* CsCu₃Na₂P₂ in No. 166: HSEsol mean atomic volume 21.7 Å³/atom
* Eu₄O₅Sr in No. 87: r2SCAN mean atomic volume 16.3 Å³/atom
* cubic perovskite rubidium manganese fluoride: r2SCAN+U mean atomic volume 15.3 Å³/atom
* ytterbium(II) fluoride (YbF₂) in No. 225: r2SCAN+rVV10 mean atomic volume 14.0 Å³/atom
* double perovskite Ca₂CoO₆Re: r2SCAN+U mean atomic volume 11.6 Å³/atom
* O₈Pt₃V in No. 12: r2SCAN mean atomic volume 10.6 Å³/atom
* CNaO₂ in No. 14: PBE mean atomic volume 12.5 Å³/atom [measured: volume = 11.71 Å³/atom (140 K, diffraction)]
* BaKP₂Zn₂ in No. 194, no spin: r2SCAN mean atomic volume 24.4 Å³/atom
* Ag₂Cl₄I₂Tc in No. 139: r2SCAN+rVV10 mean atomic volume 26.6 Å³/atom
* IK₅O₆ in No. 12: r2SCAN mean atomic volume 17.2 Å³/atom
* Fe3Se5S in Pmn21: r2SCAN mean atomic volume 16.0 Å³/atom
* AuB₃Na₄O₆ in No. 229: PBE mean atomic volume 19.0 Å³/atom